First-principles data

Compound  Space group  System  experiment  Functional  Remark  Result
orthorhombic BaTiO3  -  -1.5% [001] uniaxial strain  unstrained BaTiO3 (Amm2): highest zone-centre phonon 532 cm⁻¹ (Raman scattering)  PBEsol  without LO-TO splitting  highest zone-center phonon 503 cm⁻¹
TaP  I41md  +3.38% shear strain between [100] and [001]  unstrained TaP (I41md): band gap 0 eV (metallic, no gap)  HSE06  doubtful: the step to a band edge, which was taken from another method's bands, may not hold here  calculated band gap 0.0 eV
Ni2AuSn  Cmcm  (001) in-plane biaxial strain of +2.4%  -  PBEsol  -  longest distance from Ni to its first shell of neighbours 2.847 Å; strain normal to the (001) plane -2.386 %
Hf4CN3  C2/m  C2/m order with 46% unlike pairs  -  PBEsol  -  density of states within about 0.4 eV of the Fermi level 0.248 states/eV per atom
NbMoCN  Pmn21  -  -  SevenNet-l3i5 (machine-learned potential)  -  energy relative to the P3m1 order with 25% unlike pairs -2.710 meV/atom
LiSrTiH6  F-43m  -  -  LDA  -  largest spin moment on one atom 0.718 μB
SiGe  P63/mmc  -  -  PET-MAD-S 1.6 (machine-learned potential)  -  volume 18 Å³ per atom
Ba2PbSn3O9  P4/mmm  +2% [100] uniaxial strain  -  PBEsol  -  electron effective mass 0.18 electron masses
Ti2I3Br3  Pm  cell parameters taken from Zr2I3Br3  -  PBE+D3(BJ)  -  density of states within about 0.2 eV of the Fermi level 0.848 states/eV per atom; spin polarisation near the Fermi level 77.74 %; largest spin moment on one atom 0.406 μB
La2GeSiO7  Cm  on the lattice of In2GeSiO7  -  PBEsol  -  calculated smallest direct gap 4.062 eV
AlSb  F-43m  (001) in-plane biaxial strain of +3%  unstrained AlSb (F-43m): volume 28.86 Å³/atom (diffraction)  LDA  -  volume 30 Å³ per atom
Sn3GeSe4  Cm  -  -  r2SCAN  doubtful: it includes the strain energy of another functional's geometry  formation energy -0.3 eV per atom
MoWO6  P4mm  (110) in-plane biaxial strain of +2.4%  -  PBEsol  doubtful: the cells may differ in a second way, such as a distortion that only some of them made, so their differences needn't come from the stated change  mean distance to the nearest neighbour 1.815 Å; longest distance from Mo to its first shell of neighbours 1.962 Å
Mo2Se2TeS  -  ultrathin sheet, +3% in-plane biaxial strain  -  PBE  -  energy relative to the unstrained cell 21.48 meV/atom; mean in-plane stress, positive in tension 3.261 N/m
BaCr2Si2O8  P-3m1  -  -  PBE+U  -  volume 16 Å³ per atom
In5NP2As2  R3m  -  -  PET-MAD-S 1.6 (machine-learned potential)  -  lowest optical phonon at the zone centre (negative if imaginary) 34.18 cm⁻¹